Simulation summary

With DFT (PBEsol), we obtain for lonsdaleite Si (+2.4% strain applied along the [1-100] axis) a lowest Γ-point phonon frequency excluding acoustic modes (imaginary reported as negative) of 92.42 1/cm.
Calculations on Co2Si (space group P6_3/mmc) with DFT-LDA yield a density of states within about 0.2 eV of the Fermi energy of 0.965 states/eV per atom.
With r²SCAN+D3(BJ), we obtain for chalcopyrite LiInS2 an average volume per atom of 22.4 Å³ per atom. Experiment gives LiInS2 (Pna21) a volume of 22.43 Å³/atom (diffraction).
With DFT (PBE), we obtain for trigonal Te (space group P3_121) an average volume per atom of 34.7 Å³ per atom. In the lab, it shows a volume of 33.77 Å³/atom (diffraction).
Calculations on LaCo3B4O12 (space group R32) ((0001) in-plane biaxial strain of +2%) with DFT (PBEsol) yield an average electron effective mass of 1.71 m₀.
With PET-OMat-S (machine-learned potential), we obtain for a sheet of ordered In0.75Ga0.25Se (+4.8% in-plane uniaxial strain perpendicular to the shortest lattice vector) an energy relative to the unstrained structure of 11.44 meV per atom and a uniaxial membrane stress (negative in compression) of 2.148 N/m.
Calculations on Li2SnO2 (space group P-3m1) with DFT (PBEsol) yield a calculated E_gap of 0.76 eV.
Calculations on BiSbSe3 (space group Cm) with hybrid DFT (HSE06) (remark: doubtful: the step to a band edge, which was taken from another method's bands, may not hold here) yield a calculated lowest direct bandgap of 0.644 eV.
With DFT (r2SCAN), we obtain for MoSi2 (space group Fm-3m) a calculated E_gap of 0.00 eV.
Calculations on ZnP2O6 (space group Cc) (+2% uniaxial strain along [100]) with DFT (PBEsol) yield an average volume per atom of 13.6 Å³ per atom. Experiment gives unstrained ZnP2O6 (Cc) a volume of 13.17 Å³/atom (293 K, diffraction).
With DFT (PBE), we obtain for CaF2-type CoSi2 (+1% strain applied along the [111] axis) a density of states within about 0.2 eV of the Fermi energy of 0.354 states/eV per atom, a ⟨vF⟩ of 7.248 10⁵ m/s, an energy relative to the unstrained structure of 0.734 meV per atom and a σ (uniaxial, tension positive) of 2.014 GPa.
With EAM (force field), we obtain for B2 NiAl ((111) in-plane biaxial strain of -1.6%) (remark: without LO-TO splitting) a highest phonon wavenumber at q = 0 (without LO–TO splitting) of 347 1/cm.
Calculations on TaVF (space group Cm) (+2% biaxial strain in the (001) plane) with DFT-LDA yield an average volume per atom of 13.2 Å³ per atom.
With DFT (r2SCAN), we obtain for Fe3SO6 (space group R3) (at 10 GPa) a change in cell volume of -12.07 %.
With PBE+U, we obtain for NaVGe2O6 (space group C2/c) an E_form of -2.26 eV atom⁻¹.
Calculations on CuCo3 (space group P4/mmm) with DFT (PBEsol) yield an average volume per atom of 10.6 Å³ per atom.
With MACE-MPA-0 (machine-learned potential), we obtain for TmN (space group Fm-3m) (applied [001]–[110] shear of +2.4%) an energy relative to the unstrained structure of 3.336 meV per atom and a σ_shear of 3.224 GPa.
Calculations on CdAs2O6 (space group P-31m) (+2% biaxial strain in the (0001) plane) with DFT (PBEsol) (remark: without LO-TO splitting) yield a highest phonon wavenumber at q = 0 (without LO–TO splitting) of 707 1/cm.
With HSE06@PBE, we obtain for a sheet of HfSSe an electron affinity (EA) of 4.63 eV.
Calculations on Ba3Si6N4O9 (space group P3) ((0001) in-plane biaxial strain of -3%) with DFT (PBEsol) yield an energy relative to the unstrained structure of 18.16 meV per atom and an avg. in-plane stress (+ = tension) of -6.715 GPa.
With PET-OMat-S (machine-learned potential), we obtain for Co2Cu3Al2 (space group R3m) ((0001) in-plane biaxial strain of +0.5%) an average volume per atom of 12.5 Å³ per atom.
With DFT (PBE), we obtain for TaW2MoS8 (space group P-6m2) a density of states within about 0.4 eV of the Fermi energy of 0.172 states/eV per atom.
Calculations on ordered Sb2S1.5Te1.5 (space group C2/m) with optB88-vdW yield a calculated E_gap of 0.00 eV.
Calculations on Pt2Pd2GeSi3 (space group Pm) ((001) in-plane biaxial strain of +2%) with PET-OMAD-S (machine-learned potential) yield an average volume per atom of 15.3 Å³ per atom.